Simulation summary

beta-Li3TaO4 (space group C2/c), Se substituting for O (site 4 of 4), 1 in 16 | GW (G0W0@PBE) | theoretical widest gap near the Fermi level: 4.569 eV | theoretical gap between filled and empty levels: 4.569 eV; vs measured: undoped Li3TaO4 (C2/c): smallest direct gap 4.85 eV (diffuse reflectance)
Sc9In3N2 (space group P-3m1), Pb substituting for In (site 2 of 2), 1 in 6 | BEEF-vdW | density of states within about 0.4 eV of the Fermi level: 0.867 states/eV per atom
D019 WIr3 (space group P63/mmc, No. 194), Fe incorporated on the W sublattice, 1 in 6 | GGA-PBEsol | lattice constant a: 5.477 Å | lattice constant c: 4.380 Å | mean distance from the doped site to its 12 nearest neighbours: 2.723 Å | change in volume per atom: -0.764 %
Sn3As2Se6 (space group P-3, No. 147), Ag incorporated on the Sn sublattice (6-fold site), 1 in 9 | HSE | theoretical widest gap near the Fermi level: 0.907 eV | theoretical gap between filled and empty levels: 0.000 eV
Ti6TaMoCu4 (space group I4/mmm) | r²SCAN (remark: doubtful: the cell and its end members may not have kept one structure) | energy of mixing from Ti3MoCu2 and Ti3TaCu2 in the P4/mmm structure: 30.83 meV/atom
CaCu3Ir4O12 (space group Im-3, No. 204), Fe incorporated on the Cu sublattice, 1 in 6 | optB86b-vdW (remark: doubtful: the average over energy may be far from the value at the Fermi level itself, and can even change the other way) | density of states within about 0.4 eV of the Fermi level: 0.742 states/eV per atom
AlNbC2 (space group R-3m, No. 166), (11-20) slab, 9.3 Å film | PET-OMAD-S (machine-learned potential) | surface energy: 2.80 J/m2
Pd12Ag3Cu (space group P4/mmm, No. 123), neutral vacant Pd site (site 3 of 5), 32-atom cell, from the pure elements | BEEF-vdW (remark: doubtful: it includes the strain energy of another functional's geometry) | formation energy: 0.87 eV
Pt3B (space group P2221, No. 17), Ga incorporated on the B sublattice, 1 in 8 | HSE (remark: doubtful: it includes the strain energy of another functional's geometry) | substitution energy: 0.81 eV
Ba2AgAuAs2 (space group P-6m2), (11-20) surface, 4.5 Å film | HSE | theoretical smallest direct gap: 1.247 eV
Hf2S3Se (space group P21/m, No. 11), 2D sheet, 3 layers | MGGAC | theoretical band gap: 1.50 eV
CoSb2O3Br2, F incorporated on the O sublattice (site 2 of 2) in a sheet, 1 in 12 | HSE (remark: not the ground state) | electron affinity: 3.63 eV
Ti3MoZn2 (space group Cmmm, No. 65) | r²SCAN | formation energy: -0.23 eV/atom
SbH4Br (space group P4/nmm, No. 129) | rev-vdW-DF2 | elastic constant C44: 12.35 GPa | Poisson's ratio (Hill average): 0.281
CaSCl (space group C2/m) | HSE06+D3 | theoretical band gap: 1.58 eV
MgNiP (space group P4/nmm, No. 129) | GGA-PBEsol | lowest optical phonon at the zone centre (negative if imaginary): 138.3 cm⁻¹